DFT results

## MgGeO<sub>2</sub> (P4/nmm)
LDA results
conduction-band effective mass: 0.40 mₑ

## 2H-WSe2 (P63/mmc), -2.4% biaxial strain in the (0001) plane
GFN1-xTB (tight binding) results
elastic strain energy: 14.36 meV/atom
avg. in-plane stress (+ = tension): -5.295 GPa

## Hf<sub>2</sub>TiS<sub>6</sub>, isolated sheet, +0.5% biaxial strain in its plane
vdW-DF results
electron affinity: 5.67 eV

## bcc cobalt
PBE results
magnetic moment per atom: 1.79 Bohr magnetons per atom
observed: saturation moment per atom = 1.41 μB (bcc)

## copper aluminum ditelluride (Amm2)
rev-vdW-DF2 results
enthalpy of formation: -0.10 eV per atom

## manganese orthotellurate (R-3), -2.25% biaxial strain in the (11-20) plane
HSE06 results
remark: not the ground state
calculated band-gap energy: 1.99 eV
observed: unstrained Mn3TeO6 (R-3): band gap = 2.6 eV (powder, UV-vis diffuse reflectance)

## ZrSnSe<sub>4</sub> (P2/m), +3% biaxial strain in the (100) plane
PBE+D3(BJ) results
elastic strain energy: 13.64 meV/atom
avg. in-plane stress (+ = tension): 2.785 GPa

## PdNiGaAg (Cm)
SevenNet-l3i5 (machine-learned potential) results
lowest zone-centre optic mode frequency (negative when imaginary): 54.45 cm^-1

## brookite titanium dioxide (Pbca), -1.6% biaxial strain in the (010) plane
PBEsol results
calculated band-gap energy: 2.33 eV
observed: unstrained TiO2 (brookite, Pbca): band gap = 3.3 eV (approximate value)

## CaCdSn2 (Amm2)
PBEsol results
enthalpy of formation: -0.28 eV per atom

## VSn<sub>3</sub>S<sub>7</sub>Te (R3m)
PBE results
electronic density of states near the Fermi level (within about 0.4 eV): 0.469 states/eV per atom
spin polarization ratio near the Fermi energy: 41.94 %
largest local magnetic moment (spin contribution): 0.992 μ_B

## BiNb<sub>2</sub>AsS<sub>4</sub> (P-3m1)
PBE results
enthalpy of formation: -0.76 eV per atom